orthorhombic W2MoS9 (space group Cmmm) was studied in DFT-PBE, where its calculated bandgap energy equals 0.00 eV.

A 2D sheet of monoclinic In2Ga2SSe3 (space group Cm) (1 layer thick) was studied in r2SCAN+D3(BJ), where its electron band mass equals 0.18 mₑ.

Within PET-MAD-S 1.6 (machine-learned potential), WC-type ZrS (space group P-6m2) is found to have an arithmetic mean of the Voigt and Reuss shear moduli of 101.8 GPa, a polycrystalline Young's modulus (Hill) of 241.5 GPa, an elastic stiffness c11 of 216.3 GPa, an elastic stiffness c12 of 56.15 GPa, an elastic stiffness c13 of 77.32 GPa and an elastic stiffness c33 of 327.7 GPa.

Within rSCAN, NaMgVO4 (space group Cmcm) (remark: doubtful: it includes the strain energy of another functional's geometry) is found to have a heat of formation of -2.68 eV per atom.

Within BLYP+D3, orthorhombic Mg3ZnS2O2 (space group Cmmm) is found to have a V/N of 14.4 Å^3/atom.

Within PBE+D3(BJ), monoclinic ZnWO4 (zinc tungsten oxide) (space group C2/c) is found to have a V/N of 12.4 Å^3/atom. As measured, ZnWO4 (P2/c) has a volume of 11.07 Å³/atom (293 K, diffraction).

Within WC, a (001)-oriented surface of tetragonal ZnBi2O6 (space group P4_2/mnm) (d_slab = 5.0 Å) (remark: doubtful: it includes the strain energy of another functional's geometry) is found to have an E_surf of 1.85 J m-2.

orthorhombic indium(II) sulfide was studied in DFT-HSE06, where its calculated bandgap energy equals 1.68 eV. In the lab, it shows a band gap of 2.11 eV (orthorhombic, single crystal, 10 K, optical absorption).

A 2D sheet of monoclinic ordered Sn0.5Ge0.5Se2 (space group P2/m) (1 layer thick) was studied in PBE+D3(BJ), where its E_vac − E_VBM equals 5.72 eV.

A (10-11)-oriented surface of trigonal Hf2P2S (space group P-3m1) (d_slab = 9.3 Å) was studied in PET-OMat-S (machine-learned potential), where its E_surf equals 0.94 J m-2.

Substitutional C on the N site (site 5 of 6) in trigonal Ga2AlN3 (space group P3m1) (with 16.7% carbon) was studied in PW91 (remark: doubtful), where its total spin moment per cell equals 0.210 μ_B and its largest atomic spin magnetic moment equals 0.168 μ_B.

Within PBE+D3(BJ), a neutral S vacancy (next to 3 Ta) in hexagonal TaWS4 (space group P-6m2) (24-atom simulation cell) is found to have a mean outward NN displacement Δr around the defect of 0.144 Å and a maximum host-atom displacement of 0.303 Å.

A (010)-oriented surface of monoclinic Hf2TaNbC4 (space group C2/m) (d_slab = 6.4 Å) was studied in AM05, where its D(E) averaged from about 0.2 eV below to about 0.2 eV above EF equals 0.414 states/eV per atom.

Within DFT (LDA), a neutral O vacancy (site 2 of 3) in B-ditantalum pentoxide (28-site supercell, μ_Ta at the Ta-rich limit) (remark: doubtful: it includes the strain energy of another functional's geometry) is found to have an E_form of 2.59 eV.

A (010)-oriented surface of orthorhombic ZrPtSi2 (space group Pmc2_1) (d_slab = 20.8 Å) was studied in DFT-r2SCAN, where its D(E) averaged from about 0.2 eV below to about 0.2 eV above EF equals 0.552 states/eV per atom.

Within DFT-r2SCAN, substitutional Cd on the Cu site in hexagonal SrCuP (space group P6_3/mmc) (with 12.5% cadmium) (remark: doubtful) is found to have a D(E) averaged from about 0.4 eV below to about 0.4 eV above EF of 0.201 states/eV per atom.

monoclinic BiSbGa2Te6 (space group Pm) was studied in DFT (LDA) (remark: doubtful: it includes the strain energy of another functional's geometry), where its heat of formation equals -0.16 eV per atom.

Substitutional Bi on the Pb site in rhombohedral PbZnS2 (space group R-3m) (at a (0001) biaxial strain of -4.5% (ordered structure's axes), site fraction 1/8) was studied in rev-vdW-DF2, where its unit cell dimension a equals 3.749 Å, its c-axis length equals 47.59 Å, its average bond length at the dopant site (3 nearest neighbors) equals 2.594 Å and its volume change per atom equals -0.746 %.

Within DFT-PBEsol, tetragonal TlInTe5 (space group I-4) is found to have a unit cell dimension a of 7.985 Å and a c-axis length of 7.350 Å.

A (100)-oriented surface of orthorhombic TiTaSi2 (space group Immm) (d_slab = 5.4 Å) was studied in PET-MAD-S 1.6 (machine-learned potential), where its E_surf equals 2.10 J m-2.

A (001)-oriented surface of rock salt lead monoselenide (d_slab = 12.2 Å) was studied in DFT-PBEsol, where its E_surf equals 0.24 J m-2.

Within DFT (LDA), a 2D sheet of alpha-anhydrous magnesium chloride (space group R-3m) (2-layer slab) is found to have an E_vac − E_VBM of 8.60 eV.

trigonal NiAgIn3 (space group P3m1) was studied in DFT-PBE (remark: without LO-TO splitting), where its ω_max(Γ) equals 191 cm⁻¹.

Within DFT-PBEsol, tetragonal BiSi2NbO8 (space group I-4m2) (remark: without LO-TO splitting) is found to have an ω_max(Γ) of 1039 cm⁻¹.

Au substituting for Ag in Ca4Ag2PbBi (space group R-3m) (1 in 8) was studied in DFT-PBE, where its energy of substitution equals -0.84 eV.

A (010)-oriented surface of orthorhombic Zn3S2Se (space group Imm2) (d_slab = 11.6 Å) was studied in DFT-PBEsol, where its E_vac − E_VBM equals 5.77 eV.

Within DFT-PBE, substitutional C on the N site (site 1 of 2) in β-trisilicon tetranitride (space group P6_3/m) (1 out of 16) is found to have a calculated largest energy gap near the Fermi level of 3.062 eV and a calculated electronic gap between occupied and empty levels of 0.534 eV. Experimentally, undoped Si3N4 (amorphous) has a band gap of 5.0 eV (stoichiometric).

Within PET-OMat-S+D3(BJ) (machine-learned potential), tetragonal Ga3AsSb2 (space group I-4m2) is found to have a V/N of 26.8 Å^3/atom.

Within DFT-PBEsol, a (0001)-oriented surface of rhombohedral elemental antimony (d_slab = 11.1 Å) is found to have an average distance from each atom to its closest neighbor of 2.912 Å, a film thickness measured between the outermost atomic centers of 8.910 Å and a minimum nearest-neighbour distance of 2.908 Å.

Within DFT-PBE, the (11-20) surface of LiCrSSe (space group R3m) (7.2 Å film) is found to have a net magnetic moment μ of 0.75 μB/atom.

A (001)-oriented surface of alpha-cristobalite silicon(IV) oxide (d_slab = 7.0 Å) was studied in PBE+D3(BJ), where its E_vac − E_VBM equals 8.04 eV. In experiments on SiO2 (amorphous), the ionisation energy is 9.4 eV.

Within PW91, a (100)-oriented surface of monoclinic Rh2CoNi2Al5 (space group C2/m) (d_slab = 17.6 Å) is found to have a D(E) averaged from about 0.2 eV below to about 0.2 eV above EF of 0.466 states/eV per atom.